Computed values

With PET-OMAD-S (machine-learned potential), we obtain for α-magnesium sulfate (under 5 GPa) a mean atomic volume of 10 Å^3/atom. Experiment gives MgSO4 (Cmcm) at ambient pressure a volume of 11.03 Å³/atom (300 K, diffraction).